durangite (NaAl(AsO4)F); r2SCAN; formation energy per atom -2.5 eV/atom
Ba2TeSe3 (space group #7); r2SCAN+rVV10; magnetic moment per atom 0.0 μB/atom
KNd(SO4)2 (space group P-1); r2SCAN+rVV10; mass density 4.03 g/cm^3; energy above the convex hull of competing phases -41 meV atom⁻¹ [observed: density = 3.7 g/cm³ (triclinic, pycnometry)]
CsFeS2 (space group #71); r2SCAN; V/N 30 Å^3/atom [observed: volume = 28.79 Å³/atom (diffraction)]
WFeB (space group P-62m); r2SCAN; magnetic moment per atom 0.0 μB/atom
Na2BaTa2O7 (space group I4mm); r2SCAN; formation energy per atom -2.9 eV/atom
MnFeRuSi (space group #216); r2SCAN+rVV10; formation energy per atom -0.4 eV/atom
Hf3ZrN4 (space group #187); PBE; formation energy per atom -1.7 eV/atom
Rb2CuTaS4 (space group Fddd); HSE06; calculated band-gap energy 3.4 eV
Cr2WO6 (space group #163); PBE; calculated Eg^dir 0.93 eV
BaAcPaTiO6 (space group #146); r2SCAN; largest atomic magnetic moment 0.74 μ_B; μ_0M_s 0.15 T; FM stabilisation energy against the most favourable competing order 3 meV per magnetic atom
PbSbO2I (space group Cmcm); HSE06; calculated band-gap energy 2.5 eV [observed: PbSbO2I (alloy, I4/mmm): band gap = 2.48 eV (UV/Vis diffuse reflectance)]